Calculated properties

compound  space group  system  measured  theory  remark  result
ordered In0.5Ga0.5AsN2  P3m1  -  -  DFT-PBE  -  volume 14.2 Å³ per atom
SSeSnZn  P3m1  -  -  DFT-PBE  doubtful: the cell is unstable against strain in DFT  elastic constant C11 58.02 GPa; elastic constant C12 24.76 GPa; elastic constant C13 18.25 GPa; elastic constant C33 36.05 GPa; elastic constant C44 -12.23 GPa
tin monoselenide  -  freestanding sheet  -  hybrid DFT (HSE06)  -  calculated smallest direct gap 1.464 eV
FeMnNi3Pd3  Pmmm  -  -  DFT (LDA)  -  density of states within about 0.2 eV of the Fermi level 0.756 states/eV per atom; spin polarisation near the Fermi level -35.74 %; largest spin moment on one atom 3.592 μB
LiIO3  P63  +2% uniaxial strain along [0001]  unstrained LiIO3 (P63): volume = 13.44 Å³/atom (diffraction)  DFT (LDA)  -  volume 12.2 Å³ per atom
AgCoInSb  Pmn2_1  lattice fixed to that of CoAgAlSb  -  PW91  -  density of states within about 0.2 eV of the Fermi level 0.530 states/eV per atom
AgF4Li  P2_1/c  ε_[100] = +1.5%, uniaxial  -  PET-MAD-S 1.6+D3(BJ) (machine-learned potential)  -  energy relative to the unstrained cell 0.755 meV/atom; uniaxial stress, positive in tension 1.285 GPa
ordered Ge0.125Si0.875  Cmm2  1.5 GPa  -  DFT-PBEsol  doubtful: the gap is so narrow that the bands may be crossed or inverted  calculated band gap 0.10 eV
S6TeW  P4/mmm  -  -  PET-MAD-S 1.6 (machine-learned potential)  -  volume 29.2 Å³ per atom
zinc-blende GaP  F-43m  +4.5% shear strain between [110] and [001]  -  PBEsol+D3(BJ)  -  lowest optical phonon at the zone centre (negative if imaginary) 370.2 cm⁻¹
TaSiC2  P3m1  -  -  DFT-PBEsol  -  lattice constant a 3.193 Å; lattice constant c 16.48 Å; density 7.978 g/cm³; mean distance to the nearest neighbour 1.959 Å; shortest distance from C to its first shell of neighbours 1.899 Å; longest distance from C to its first shell of neighbours 2.142 Å
O2PbSn  P4mm  ε_[110] = +0.5%, uniaxial  -  DFT (LDA)  -  mean electron mass 0.24 electron masses
Ge2IrTi  Pmn2_1  -  -  PET-OMat-S (machine-learned potential)  -  shear modulus (Hill average) 40.10 GPa; Young's modulus (Hill average) 109.8 GPa; Poisson's ratio (Hill average) 0.369; longitudinal speed of sound in a polycrystal 4.462 km/s; transverse speed of sound in a polycrystal 2.030 km/s; elastic Debye temperature 268.0 K
zinc fluoride  Fm-3m  2.5 GPa  ZnF2 (tetragonal, P42/mnm) at ambient pressure: density = 4.84 g/cm³  DFT-PBEsol  -  density 5.628 g/cm³; mean distance to the nearest neighbour 2.148 Å; shortest distance from Zn to another atom 2.148 Å
CrLaSn4  Pmma  -  -  DFT-PBE  -  largest spin moment on one atom 2.670 μB
Pt2Ni2SiGe3  Pm  -  -  DFT-PBEsol  -  energy of formation -0.50 eV per atom
ordered Hf0.5Zr0.5O2  P-4m2  +4.5% [001]/[110] shear strain  -  DFT-PBEsol  -  energy relative to the unstrained cell 2.128 meV/atom; shear stress 1.411 GPa
Cd2CrFePt2  R3m  -  -  DFT (r2SCAN)  not the ground state  density of states within about 0.2 eV of the Fermi level 0.552 states/eV per atom; spin polarisation near the Fermi level -1.65 %; largest spin moment on one atom 3.618 μB
GaN3Y2  P-3m1  10 GPa  -  PET-OMat-S (machine-learned potential)  -  shear modulus (Hill average) 73.16 GPa; Young's modulus (Hill average) 195.7 GPa; elastic constant C11 332.4 GPa; elastic constant C12 162.8 GPa; elastic constant C13 117.7 GPa; elastic constant C33 345.7 GPa
LiMg6InO8  P4/mmm  -  -  DFT-PBE  doubtful  hole mass (harmonic mean over directions) 1.549 m_e
Ag2CO3  P21/m  +4.5% biaxial strain in the (100) plane  -  DFT-PBEsol  -  lowest optical phonon at the zone centre (negative if imaginary) 25.15 cm⁻¹
nickel(II) oxide  Fm-3m  -  a = 4.18 Å (NaCl type, phase in directionally solidified NiO-Gd2O3 eutectic, X-ray diffraction), density = 6.809 g/cm³ (bunsenite, X-ray density)  DFT-PBE  doubtful  lattice constant a 4.161 Å; density 6.887 g/cm³; mean distance to the nearest neighbour 2.080 Å
Al3GdNi  I4mm  -  -  MACE-MPA-0 (machine-learned potential)  -  shear modulus (Hill average) 50.05 GPa; Young's modulus (Hill average) 125.3 GPa; elastic constant C11 145.6 GPa; elastic constant C12 37.32 GPa; elastic constant C13 59.69 GPa; elastic constant C33 156.6 GPa
GeO7SiY2  Cm  ε_[001] = +2%, uniaxial  -  MACE-MPA-0+D3(BJ) (machine-learned potential)  -  volume 13.8 Å³ per atom
Ga3N5Y2  R-3m  -  -  AM05  -  mean electron mass 0.34 electron masses
ordered In0.4Ga0.6Sb  R3m  -  -  r2SCAN+rVV10  doubtful: it includes the strain energy of another functional's geometry  energy of formation -0.18 eV per atom
alpha-quartz silica  P3_221  +0.8% isotropic strain within the (0001) plane  unstrained SiO2 (P3221): volume = 12.58 Å³/atom (298 K, diffraction)  DFT-PBEsol  -  volume 12.2 Å³ per atom
S2Se2SnTi  P2/m  -  -  r2SCAN+rVV10  -  calculated band gap 0.00 eV
wurtzite aluminum nitride  -  -  band gap = 6.1 eV (direct)  HSE03  -  calculated smallest direct gap 5.310 eV
AsMn2PTe6  -  freestanding sheet  -  r2SCAN+rVV10  -  largest spin moment on one atom 3.551 μB
B6Co21Pt2  Fm-3m  -  -  rSCAN  doubtful  volume 9.9 Å³ per atom
trigonal lithium hexafluorozirconate  -  -0.5% isotropic strain within the (0001) plane  unstrained Li2ZrF6 (P-31m): volume = 11.09 Å³/atom (diffraction)  CHGNet 0.3.0 (machine-learned potential)  -  volume 11.6 Å³ per atom